Simulation summary

According to OFR2, MgMnNZn2 (space group #123) (in the MgMnNi2N lattice) has a density of states N(E) averaged over approximately E_F ± 0.2 eV of 0.371 states/eV per atom, a spin polarisation near the Fermi level of -12.25 % and a maximum local spin moment of 2.346 Bohr magnetons. At the rev-vdW-DF2 level, Br2CrF (space group #71) (in the CrFCl2 lattice) shows a ⟨d_NN⟩ of 2.182 angstrom and a Br-site bond length averaged over the 2 nearest neighbours of 2.440 angstrom. At the vdW-DF-cx level, HfSe2Te2Zr (space group #164) ((0001) biaxial strain, ε = +0.5%) shows a density of states N(E) averaged over approximately E_F ± 0.4 eV of 0.231 states/eV per atom. According to PBEsol, C4NbW2Zr (space group #74) (Imma ordering, 46% unlike pairs) has a density of states N(E) averaged over approximately E_F ± 0.4 eV of 0.351 states/eV per atom and an energy difference ΔE with respect to the P2/m ordered configuration of -0.151 meV/atom. At the r2SCAN level, IrPd3 (space group #221) (in the IrRh3 lattice) shows an aggregate compressional wave velocity V_P of 5.515 km s⁻¹, a transverse acoustic velocity v_T in polycrystalline form of 2.727 km s⁻¹ and a Debye temperature Θ_D from the average sound velocity of 379.2 K. At the r2SCAN level, Mg3MoN3 (space group #63) ((001) biaxial strain, ε = +0.8%) shows an a of 8.466 angstrom, a unit-cell edge length b of 8.750 angstrom, a c-axis length of 4.387 angstrom, a ρ of 4.310 g/cm³, a ⟨d_NN⟩ of 2.033 angstrom and a d_min(Mg–first shell) of 2.129 angstrom. At the Stillinger-Weber (force field) level, Cd2Hg2STe3 (space group #160) (remark: without LO-TO splitting) shows a top zone-centre optical mode of 314 cm⁻¹. According to r2SCAN, CrCs2F6Na (space group #225) has a magnetic moment of 0.3 μ_B/atom. According to PBEsol, PbMg5Se6 (space group C2/m) (remark: without LO-TO splitting) has a top zone-centre optical mode of 289 cm⁻¹. According to PBEsol, AuCuRu4Sc6 (space group #139) has a volume per atom of 17 Å3/atom. At the r2SCAN level, CNNbTa (space group #166) (under uniaxial strain of +2.4% in the [0001] direction) shows a mean lateral strain ε_lat of -0.621 %. At the PBEsol level, BPt6Zr2 (space group #225) (remark: without LO-TO splitting) shows a top zone-centre optical mode of 509 cm⁻¹. At the CHGNet 0.3.0 (machine-learned potential) level, C6Mn23 (space group #225) shows a volume per atom of 10 Å3/atom. Experimentally, it has a volume of 10.25 Å³/atom (298 K, diffraction). According to vdW-DF2, PdAg3 (space group P63/mmc) has a theoretical band gap of 0.0 eV. At the LDA level, Co5Pd3 (space group #160) (spin-paired calculation) shows a density of states N(E) averaged over approximately E_F ± 0.2 eV of 2.579 states/eV per atom. At the MGGAC level, 1T-TiSe2 (space group P-3m1) (-0.75% uniaxial strain along [11-20]) shows a density of states N(E) averaged over approximately E_F ± 0.2 eV of 0.146 states/eV per atom.